Calculated properties

GAM gives La2O2Sb2TiZn (P-4m2, tetragonal) a formation enthalpy of -1.41 eV per atom. Measurements on unstrained MgSiP2 (I-42d) find a band gap of 2.2 eV. HSE gives chalcopyrite MgSiP2 (I-42d) (-3% uniaxial strain along [110]) a calculated bandgap of 2.13 eV. HSE gives CdPbSe6Sn4 (P2/m, monoclinic) (at the lattice parameters of PbSn4ZnSe6) a calculated bandgap of 0.00 eV. rev-vdW-DF2 gives SnSSe (Pm) a formation enthalpy of -0.42 eV per atom. rVV10 predicts that C8H9NTe (P-1, triclinic) has a V/N of 10.8 Å3/atom. As measured, Cl3Pu (P63/m) has a formation enthalpy of -229.8 kcal/mol (298 K). SevenNet-l3i5 (machine-learned potential) predicts that Cl3Pu (P6_3/mmc, hexagonal) has a formation enthalpy of -1.84 eV per atom. HSE predicts that CuGa3Y2Zn4 (P-4m2, tetragonal) (-1% equibiaxial strain in (100)) has a calculated bandgap of 0.00 eV. PET-OMAD-S (machine-learned potential) predicts that Al2CaTe4 (I422, tetragonal) has a formation enthalpy of -0.74 eV per atom. GGA-PBEsol predicts that Al6CoFeMo4 (Amm2, orthorhombic) has a calculated bandgap of 0.00 eV. GGA-PBEsol gives Au3Li4 (Immm, orthorhombic) a formation enthalpy of -0.49 eV per atom. r²SCAN gives Mg2Al3GaO8 (R-3m) a formation enthalpy of -3.09 eV per atom. GGA-PBEsol predicts that B6NbTa2 (R-3m, rhombohedral) has a calculated bandgap of 0.00 eV. PBE0 predicts that Cd5HgSSe5 (P3m1, trigonal) has a calculated bandgap of 1.84 eV. PET-OMat-S (machine-learned potential) predicts that Ga2Ir2La (P4/nmm, tetragonal) has a formation enthalpy of -0.73 eV per atom. HSE06+D3 predicts that C4H9N (P2_1/c, monoclinic) ([100], [010] shear strain component = +4.5%) has a mean nearest-neighbour distance of 1.082 Å, a shortest N–X distance (X in the first shell) of 1.025 Å and a d_max from N to its first coordination shell of 1.025 Å. Experimentally, FNdS (P4/nmm) has an optical gap of 2.6 eV (tetragonal, PbFCl type, diffuse reflectance). HSE06+SOC gives PbFCl-type FNdS a calculated bandgap of 1.95 eV. Experimentally, BiMnO3 (perovskite) has a density of 8.43 g/cm³ (from unit-cell volume). Experimentally, BiMnO3 (C2/c) has a = 9.541, b = 5.613, c = 9.863 Å (polycrystal, 300 K, neutron powder diffraction, on the paper's own axes). r²SCAN predicts that BiMnO3 (C2/c) (no spin) has a unit-cell parameter a of 9.394 Å, a lattice parameter b of 5.342 Å, a cell parameter along the c axis of 9.496 Å, a ρ_calc of 9.250 g/cm3 and a mean nearest-neighbour distance of 2.006 Å. LDA+SOC gives OPRuY (P4/nmm, tetragonal) a density of states within about 0.2 eV of the Fermi energy of 0.309 states/eV per atom. r²SCAN predicts that Ge3Si (P2_1/m, monoclinic) (-2% equibiaxial strain in (001)) has a V/N of 21.3 Å3/atom. EAM (force field) predicts that CoNi5Pd3Pt (Pm, monoclinic) ((001)-plane biaxial strain: +3%, cell clamped out of plane) has a total energy per atom referenced to zero strain of 23.88 meV per atom and a direction-averaged in-plane stress σ_ip (positive for tension) of 9.422 GPa. r²SCAN gives GeMn2Si (P2_1, monoclinic) (remark: doubtful) a formation enthalpy of -0.18 eV per atom. GGA-PBEsol predicts that Cd2O6PSb (Cmcm, orthorhombic) has a V/N of 14.4 Å3/atom. Experiment gives BCr2 (I4/mcm) a volume of 9.67 Å³/atom (diffraction). SevenNet-l3i5 (machine-learned potential) predicts that BCr2 (Fddd, orthorhombic) has a V/N of 9.4 Å3/atom. GGA-PBEsol predicts that Fe2GeNi3 (P-3m1, trigonal) (remark: doubtful: the cells may differ in a second way, such as a distortion that only some of them made, so their differences needn't come from the stated change) has a density of states within about 0.4 eV of the Fermi energy of 0.850 states/eV per atom, a spin polarization ratio near the Fermi energy of -38.61 % and a max. atomic spin moment m_s of 2.654 μB.